Q: What does PBEsol give for Sn2ZrPbO6 (space group P4mm, no. 99) (at 2.5 GPa)?
A: The mean atomic volume is 14 Å³/atom.

Q: What does SevenNet-0 (machine-learned potential) give for CsLi2Br3 (space group P-4m2, no. 115)?
A: The mean atomic volume is 31 Å³/atom.

Q: What does SevenNet-0 (machine-learned potential) give for Y4Hf3Zr3O18 (space group Cm, no. 8) (at 7.5 GPa)?
A: The mean atomic volume is 14 Å³/atom.

Q: What does PBEsol give for cubic ZrO2 (space group Fm-3m)?
A: The mean atomic volume is 11 Å³/atom.
Experiment gives ZrO2 (Fm-3m) a volume of 10.99 Å³/atom (diffraction).